DFT results

At the r2SCAN+rVV10 level, NaY2GaSe4 [C2/m, no. 12] shows an average volume per atom of 26 Å³/atom.

At the PBE level, CsAu3Sn4 [P-3m1, no. 164] shows an average volume per atom of 30 Å³/atom.

At the r2SCAN level, SrNi2As2 [I4/mmm, no. 139] shows an average volume per atom of 18 Å³/atom.

According to r2SCAN+rVV10, ordered Cd0.8Zn0.2 [P-3m1, no. 164] has an average volume per atom of 20 Å³/atom.

According to r2SCAN+rVV10, rubidium hexafluorobismuthate [R-3, no. 148] has an average volume per atom of 16 Å³/atom. As measured, it has a volume of 16.93 Å³/atom (diffraction).

At the r2SCAN+rVV10 level, lithium hexafluorostannate [P-31m, no. 162] shows an average volume per atom of 10 Å³/atom.

According to r2SCAN, Zr5C4N [R-3m, no. 166] has an average volume per atom of 13 Å³/atom.

According to r2SCAN+rVV10, BaIn2SiSe6 [I422, no. 97] has an average volume per atom of 31 Å³/atom.

According to r2SCAN, GdHSe [P-6m2, no. 187] has an average volume per atom of 17 Å³/atom.

According to r2SCAN, ZrGa2Al [I-4m2, no. 119] has an average volume per atom of 17 Å³/atom.

According to r2SCAN, magnesium selenite [Pnma, no. 62] has an average volume per atom of 11 Å³/atom.

At the r2SCAN level, Er5Pt3 [I4/mcm, no. 140] shows an average volume per atom of 23 Å³/atom.

According to PBEsol, LaCuGa [Pnma, no. 62] has an average volume per atom of 20 Å³/atom.

According to r2SCAN, ThU3Al8 [R3m, no. 160] has an average volume per atom of 20 Å³/atom.

At the r2SCAN+rVV10 level, Y2ZrSb2 [I4/mmm, no. 139] shows an average volume per atom of 27 Å³/atom.

According to r2SCAN, ZrPt6Sn [Fm-3m, no. 225] has an average volume per atom of 16 Å³/atom.